ZrNbO4 [P4/mmm], +0.8% uniaxial strain along [001]
functional: DFT-PBEsol
calculated Eg: 0.00 eV

MnCrCl3Br3 [R3]
functional: rev-vdW-DF2
calculated Eg: 0.00 eV

ordered AlP0.5As0.5 [Cm], +1% uniaxial strain along [100], other dimensions held
functional: DFT-PBEsol
calculated Eg: 1.30 eV

AlGaIn2O6 [P-6m2], +1% biaxial strain in the (0001) plane
functional: PBE0@PBE
calculated Eg: 3.79 eV

Li4AsH [I41/a], -1.5% uniaxial strain along [001]
functional: r2SCAN+D3(BJ)-ATM
calculated Eg: 1.31 eV

CuI, sheet, +3% uniaxial strain in its plane, at right angles to a shortest lattice vector
functional: DFT-PBEsol
calculated Eg: 2.03 eV

GeSi3O8 [C2], -1% uniaxial strain along [001]
functional: B3LYP
calculated Eg: 6.94 eV

Ni2RuGe6 [P-3m1]
functional: WC
calculated Eg: 0.00 eV

ordered Sc0.75Al0.25N [Pmmm]
functional: DFT-HSE06
calculated Eg: 1.34 eV

TiTaSeTe3 [P3m1], on the lattice of WTaSeTe3
functional: vdW-DF2
calculated Eg: 0.00 eV

ε-FeSi [P213], +1% biaxial strain in the (111) plane
functional: DFT-PBE
calculated Eg: 0.15 eV
lab value: unstrained FeSi (B20 cubic chiral, P213): band gap = 0.06 eV (single crystal, electrical resistivity)

NbInO4 [P-4m2], at 2 GPa
functional: PBE0@PBE
calculated Eg: 4.68 eV

ordered In0.5Al0.5N [P3m1]
functional: AM05
calculated Eg: 0.70 eV
lab value: In0.5Al0.5N (alloy, wurtzite, P63mc): optical gap = 2.56 eV (film, sputtered on sapphire, degenerate n-type 10^20-10^21 cm-3, Burstein-Moss shifted)

Nb2CrS6, 2D form
functional: DFT-PBEsol
calculated Eg: 0.00 eV

AuSbO2 [R-3m]
functional: DFT-r2SCAN
calculated Eg: 0.00 eV

InAgAuPd [F-43m]
functional: DFT-PBEsol
calculated Eg: 0.00 eV

GaIn2K [F-43m]
functional: DFT-PBE
calculated Eg: 0.00 eV

Nb3Au [Pm-3n], -1% uniaxial strain along [111]
functional: DFT-r2SCAN
calculated Eg: 0.00 eV
lab value: unstrained Nb3Au (Pm-3n): band gap = 0 eV (a metal, no gap)

NiMoSi2 [Pmn2_1], on the lattice of TiNiSi2
functional: DFT-PBE
calculated Eg: 0.00 eV

ordered Hf0.2Zr0.8O2 [I4/m]
functional: DFT-HSE06
calculated Eg: 4.99 eV

Ge, at 3 GPa
functional: DFT-HSE06
calculated Eg: 0.60 eV

Ti2TaVSi8 [C222]
functional: LAK
calculated Eg: 0.00 eV

O3-ScNaO2, +3% biaxial strain in the (0001) plane
functional: AM05
calculated Eg: 4.04 eV

AgW2 [P-3m1]
functional: PBEsol+SOC
calculated Eg: 0.00 eV

cubic SnBaO3, +1.5% uniaxial strain along [110]
functional: LAK
calculated Eg: 1.85 eV
lab value: unstrained SnBaO3 (cubic perovskite, Pm-3m): band gap = 2.97 eV (single crystal, 300 K, STEM-EELS)

MnK6Te4 [P6_3mc], spins ferromagnetic
functional: HSEsol
calculated Eg: 2.30 eV

ordered Mg0.5Zn0.5O [P-4m2], at 15 GPa
functional: DFT-PBE
calculated Eg: 2.27 eV
lab value: Mg0.5Zn0.5O (alloy): band gap = 4.5 eV (film)

RuPbO3 [Pm-3m], on the lattice of BaRuO3
functional: DFT-PBEsol
calculated Eg: 0.00 eV

BeF2 [Ibam]
functional: PBE0@PBE
calculated Eg: 11.32 eV

CrTiSr2O6 [P4/mmm], -2.25% biaxial strain in the (001) plane
functional: RPBE
calculated Eg: 0.00 eV

ordered Cd0.75Hg0.25Te [P3m1], +1% biaxial strain in the (0001) plane
functional: HSE06@PBE
calculated Eg: 0.85 eV
lab value: Cd0.75Hg0.25Te (alloy, F-43m): optical gap = 1.03 eV (film, electrodeposited, annealed at 300 C, optical absorption)

Pb2GeTe3 [P3m1]
functional: TPSS
calculated Eg: 0.50 eV